r2SCAN gives β-tridymite SiO2 (P63/mmc) a lattice constant a of 5.236 Å, a lattice constant c of 8.541 Å, a density of 1.968 g/cm³, a mean distance to the nearest neighbour of 1.603 Å, a shortest distance from O to its first shell of neighbours of 1.602 Å and a longest distance from O to its first shell of neighbours of 1.603 Å. As measured, it has a = 5, c = 8.26 Å (α-tridymite (hexagonal), high-temperature hexagonal form) and a density of 2.2 g/cm³ (high tridymite, high-temperature form).

r2SCAN gives CaHf$_2$O$_6$Pb (#123) an electron effective mass of 0.69 m_e.

PBEsol predicts that L21 Au$_2$InYb (under biaxial strain of +1.5% in the (111) plane) (remark: doubtful) has a volume of 20 Å³/atom. Experimentally, unstrained Au2InYb (Fm-3m) has a volume of 20.18 Å³/atom (diffraction).

PBEsol gives ordered Hg$_{0.4}$Zn$_{0.6}$S$_{0.8}$Se$_{0.2}$ (#160) a formation energy of -0.5 eV/atom.

MACE-MPA-0 (machine-learned potential) gives hexagonal YAlO3 (P63/mmc) a formation energy of -3.4 eV/atom. Experimentally, YAlO3 (perovskite, Pnma) has a formation enthalpy of -1813.4 kJ/mol (298 K).

PBEsol predicts that Ti3VO8 (C2/m) (+0.75% biaxial strain in the (100) plane) has a largest spin moment on one atom of 0.673 μB, an energy relative to the unstrained cell of 1.119 meV/atom and a mean in-plane stress, positive in tension of 2.384 GPa.

r2SCAN gives GeSSe (#156) a density of states within about 0.2 eV of the Fermi level of 0.114 states/eV per atom.

PBE predicts that a two-dimensional crystal of zirconium(IV) sulfide (under an in-plane biaxial strain of +2%) has a lowest optical phonon at the zone centre (negative if imaginary) of 137.8 cm⁻¹.